{"compound": "SnGeSeTe", "space_group": "P3m1, #156", "system": "P-on-Se substitution (site 2 of 3), 1 out of 9", "method": "SCAN", "calculated widest DOS gap near the Fermi level E_F [eV]": 0.400, "calculated highest occupied to lowest unoccupied eigenvalue gap [eV]": 0.000}
{"compound": "SrP2", "space_group": "P21/c", "system": "Te substituting for P (site 2 of 3), 1 in 24", "method": "GGA-PBEsol", "calculated widest DOS gap near the Fermi level E_F [eV]": 0.232, "calculated highest occupied to lowest unoccupied eigenvalue gap [eV]": 0.000, "experiment": "undoped SrP2 (P21/c): band gap = 1.3 eV (UV-vis spectroscopy)"}